First-principles data

At the DFT (r2SCAN) level, Hf2ZnSb (P2_1/m, no. 11) shows a computed band gap of 0.00 eV.
According to GW (G0W0@r²SCAN), ZnAlSbTe (R3m, no. 160) has a computed band gap of 2.28 eV.
At the hybrid DFT (HSE06) level, TaTe2 (tantalum ditelluride) (Fmm2, no. 42) shows a computed band gap of 0.21 eV. Experiment gives TaTe2 (C2/m) a band gap of 0 eV (metallic, no gap).
At the DFT (r2SCAN) level, Y2Mg3Au9 (C222, no. 21) shows a computed band gap of 0.00 eV.
According to hybrid DFT (HSE06), BaSr2CoO5 (I4/mcm, no. 140) has a computed band gap of 1.82 eV.
At the hybrid DFT (HSE06) level, Fr2NbF6 (C2/m, no. 12) shows a computed band gap of 2.33 eV.
According to hybrid DFT (HSE06), C12H10CuN2O8 (P-1, no. 2) has a computed band gap of 2.96 eV.
At the hybrid DFT (HSE06) level, CaPdPb (P-62m, no. 189) shows a computed band gap of 0.00 eV.
At the DFT (r2SCAN) level, Mg3MnNi8 (R3m) shows a computed band gap of 0.00 eV.
At the hybrid DFT (HSE06) level, Sc3CSF (P2_1/m, no. 11) shows a computed band gap of 0.00 eV.
At the hybrid DFT (HSE06) level, La6MgTe8 (Fm-3m, no. 225) shows a computed band gap of 0.00 eV.
At the hybrid DFT (HSE06) level, YBiS3 (P2_1/m, no. 11) shows a computed band gap of 2.17 eV.
According to r²SCAN+rVV10, Rb2CeAu2Se4 (C2/m) has a computed band gap of 0.18 eV.
At the DFT (r2SCAN) level, Sr2Pd3AuGa4 (P-4m2, no. 115) shows a computed band gap of 0.00 eV.
At the DFT (r2SCAN) level, Dy3InS6 (Pnnm, no. 58) (remark: 4f levels left out) shows a computed band gap of 1.33 eV.
At the hybrid DFT (HSE06) level, Sr2USe4 (Pbam, no. 55) shows a computed band gap of 2.38 eV.